First-principles data

r²SCAN run on ScTiCu4 [P4/mmm], interstitial H finished: binding energy E_b of one inserted H atom = 0.38 eV, ΔV on adding one H atom = 0.7 Å3, change in total cell magnetisation on addition of one hydrogen atom = 0.00 μB
r²SCAN+rVV10 run on trigonal ZnAlSbI (0001) [P-3m1, trigonal] finished: semilocal IP = 4.32 eV, electron affinity at the semilocal level = 3.38 eV
r²SCAN run on monoclinic HgAlF5 [C2/c, monoclinic] finished: calculated direct band gap = 3.56 eV
HSE run on hexagonal ScGeO2N [P63/mmc, hexagonal] finished: volume per atom = 10.8 Å³ per atom
VASP (LDA) run on layer of silicon 60 nm thick, doped with 4×10²⁰ cm⁻³ phosphorus on a substrate with 1×10¹⁸ cm⁻³ boron and held at 1250 °C for 0.001 s with the interstitial concentration scaled by a factor of 0.62 finished: sheet resistivity = 84.0 Ω/sq, active surface dopant concentration N_s = 35.0 10¹⁹ cm⁻³
r²SCAN run on tetragonal LaIn [I4/mmm, tetragonal] finished: density = 6.91 g/cm3, formation energy with respect to competing phases = -38 meV/atom, E_coh = 3.83 eV atom⁻¹, density of states at the Fermi energy = 0.67 per eV per atom
r²SCAN+rVV10 run on orthorhombic BaAc2Pd3 [Cmcm, orthorhombic] finished: ΔH_f = -0.74 eV atom⁻¹
r²SCAN+rVV10 run on orthorhombic Ba2CuO2Br [Pmmn, orthorhombic] finished: volume per atom = 25.4 Å³ per atom [experiment: Ba2CuO2Br (R-3m): volume 25.94 Å³/atom (diffraction)]
VASP (PBEsol) run on beryllium-doped GaSe with a dopant concentration of 10^19 cm⁻³, grown at 650 °C and anion share 1 finished: decimal logarithm of the hole number density per cubic centimetre = 18.38, log10 of the compensating charge density in cm⁻³ = 15.95, log₁₀ solid solubility (cm⁻³) = 17.42, supersaturation of the dopant = 0.402 eV
r²SCAN run on monoclinic cobalt diantimonide [P21/c, monoclinic] finished: net magnetization = 0.00 μB/atom
r²SCAN+rVV10 run on orthorhombic CsAgBr2 [Cmcm, orthorhombic] finished: density = 5.03 g/cm3, formation energy with respect to competing phases = -6 meV/atom, E_coh = 2.98 eV atom⁻¹
r²SCAN run on tetragonal LaIrSi3 (100) [I4mm, tetragonal] finished: electron work function = 4.02 eV
VASP (PBEsol) run on SnO, doped with 10^19.72 cm⁻³ Na, grown at 300 °C with anion share 1 and 10^−2 bar of hydrogen, annealed at 250 °C (remark: hydrogen from H2 or its compound with the anion, whichever gives it the lower chemical potential) finished: decimal logarithm of the hole number density per cubic centimetre = 19.74, log10 of the compensating charge density in cm⁻³ = 12.01, supersaturation of the dopant = 0.271 eV
HSE run on ThPBr [R-3m] finished: calculated band gap = 1.84 eV
r²SCAN+rVV10 run on rhombohedral La2CI2 [R-3m, rhombohedral] finished: volume per atom = 31.5 Å³ per atom
r²SCAN run on ZrSi2-type LuGe2 (111) finished: surface energy per unit area = 0.88 J/m²